Simulation summary

Crystal, Symmetry, System, expt., Functional, Remark, Result
AuIrLi, "Imma, orthorhombic", "-3.6% uniaxial strain along [100], other dimensions held", -, BLYP, -, density of states within about 0.2 eV of the Fermi level 0.342 states/eV per atom
zinc blende mercuric selenide, "F-43m, cubic", +2.4% biaxial strain in the (001) plane, "unstrained HgSe (F-43m): highest zone-centre phonon 133 cm⁻¹ (90 K, Raman scattering)", r²SCAN, "doubtful: differences from other cells or methods may come from unequal k-meshes, smearings or other settings; without LO-TO splitting", highest zone-center phonon frequency 115 cm⁻¹
WHfO4, "P4/mmm, tetragonal", -, -, PBEsol, -, formation energy -2.50 eV per atom
monoclinic HfO2, P21/c, -, "density 10.3 g/cm³ (monoclinic, powder), a = 5.116, b = 5.172, c = 5.295 Å (on the paper's own axes)", LDA, -, density 10.56 g/cm³; mean distance to the nearest neighbour 2.054 Å; lattice constant a 5.037 Å; lattice constant b 5.128 Å; lattice constant c 5.198 Å; β of the conventional cell 99.59 °
ordered In0.5Ga0.5Sb, "P3m1, trigonal", -1.2% uniaxial strain along [11-20], -, PBEsol, -, volume 31.2 Å³ per atom
ZnBeO2, "P3m1, trigonal", -0.75% biaxial strain in the (0001) plane, -, PBEsol, -, mean electronic relative permittivity 3.938; long-wavelength refractive index (mean over directions) 1.984; birefringence (extraordinary less ordinary index) 0.060
CdGeS2, "I4/mcm, tetragonal", -, -, LDA, doubtful: it includes the strain energy of another functional's geometry, formation energy -0.11 eV per atom
CoTiF6, Fm-3m, -4.5% biaxial strain in the (001) plane, -, HSE06, not the ground state, calculated band gap 2.96 eV